Computed values

At the DFT-r2SCAN level, a (21-30)-oriented intermetallic Nb2VCo3 surface (P63/mmc) shows a surface energy per unit area of 2.91 J m⁻².
According to r2SCAN+U, manganese aluminum oxide (Mn3Al2O8) (C2/m) has a modulus of elasticity in shear of 85 GPa and a Young's modulus (Y) of 220 GPa.
According to strained cells' stresses (r2SCAN), Cu2HgS3SiTe (Cm) has a P-wave modulus M as provided to AMSET of 104 GPa.
At the DFT-r2SCAN level, As2Cs2Si (Ibam) shows a maximum directional lattice thermal conductivity at 300 K from the Boltzmann transport equation with r2SCAN of 2.18 W/(m K).
At the PBEsol, with HSE06's band energies level, Rb6AlSb3 (P21/m) shows an acoustic-mode share of the resistance to electron transport, to the nearest 5 percent of 0.00 %, a τm (electrons) of 24 fs, a μn from full matrix elements, maximum over axes of 210 cm²/Vs, an absolute value of the Seebeck coefficient S at n = 10¹⁸ cm⁻³ (n-type, same model) of 310 μV/K, an electron density-of-states effective mass (HSE06) of 0.23 mₑ and a weighted electron mobility μ(m*_DOS/me)^(3/2) of 19 cm²/Vs.
At the Boltzmann equation in r2SCAN+U level, zinc manganese iron oxide (Zn3MnFe8O16) (P-4m2) shows a κC/(κP + κC) at T = 300 K (r2SCAN+U phonon BTE) of 3.28 % and a mean fractional linewidth ⟨Γ/ω⟩ at T = 300 K from the r2SCAN+U phonon Boltzmann equation of 1.92 %.
According to PBE0, sodium zirconium fluoride (Na2ZrF6) (P21/c) has an E_form of -3.54 eV atom⁻¹.
According to r2SCAN+U, CuMg4O2(AsO4)2 (P-1) has a total magnetic moment per atom of 0.00 μB/atom.
At the DFT-HSE06 level, GeNa2O4Zn (Pc) shows an E_form of -1.79 eV atom⁻¹.
At the phonons alone in PBEsol, with the spins held in order, at 300 K level, intermetallic FeIr5 (Cmmm) shows a phonon-limited electron MFP at 300 K of 4.5 nm and a ρph(300 K) of 18.53 uOhm cm.
According to r2SCAN+rVV10, CdInPSe (R3m) has a maximum directional lattice thermal conductivity at 300 K from the Boltzmann transport equation with r2SCAN of 10.16 W/(m K).
At the r2SCAN+rVV10 level, a (121) slab of cadmium zinc tin arsenide (CdZnSn2As4) (I-4) shows a surface energy per unit area of 0.77 J m⁻².
According to DFT-r2SCAN, Ge5Te6 (C2/m) has an E_form of 0.00 eV atom⁻¹.
According to Boltzmann equation in PET-OMAD, on a structure that the potential relaxed and DFT didn't, tin telluride (Sn2Te3) (R-3m) (temperature: 300) (remark: without scattering by electrons; metallic, and in good metals electrons carry most of the heat; the lattice part leaves out scattering by electrons, so may be too high) has a lattice thermal conductivity along the b axis at 300 K from the Boltzmann transport equation with a machine-learning potential of 1.92 W/(m K) and a c-axis κ_lat at 300 K from Boltzmann transport with a machine-learned force field of 1.79 W/(m K).
According to DFT-r2SCAN, barium tin sulfide (BaSnS2) (P21/c) has a bulk elastic modulus of 30 GPa.
According to DFT-HSE06, GaAlTe3 (Cc) has a calculated band gap Eg of 1.42 eV.
According to r2SCAN+U, chalcopyrite BeGeN2 has a bulk elastic modulus of 209 GPa.
According to DFT-r2SCAN, Sc6Sb5Se (C2/m) has a λep⟨(ħω)²⟩ with the r²SCAN functional of 69 meV² and an α²F-weighted log-average phonon energy from r2SCAN of 19.4 meV.
According to DFT-r2SCAN, intermetallic Ca5Al2 (P21/m) has a modulus of elasticity in shear of 18 GPa and a Young's modulus (Y) of 44 GPa.
According to DFT-r2SCAN, tungsten iron boride (W2Fe21B6) (Fm-3m) has an atomic volume of 10.4 Å^3/atom.
According to DFT-r2SCAN, intermetallic CsPb3Bi (I4mm) has an atomic volume of 40.0 Å^3/atom.
According to DFT-HSE06, smithsonite (CO3Zn) (R-3c) has a calculated band gap Eg of 5.83 eV.
According to r2SCAN+U, GdVO4 (I41/amd) has a theoretical density of 5.48 g cm⁻³ and a formation energy ΔEcp relative to the most competing phases of -204 meV atom⁻¹. Measurements on GdVO4 (I41/amd) find a density of 5.47 g/cm³ (single crystal).
At the DFT-r2SCAN level, hexagonal La2O2S (P-3m1) shows an atomic volume of 19.9 Å^3/atom. In the lab, it shows a volume of 19.70 Å³/atom (diffraction).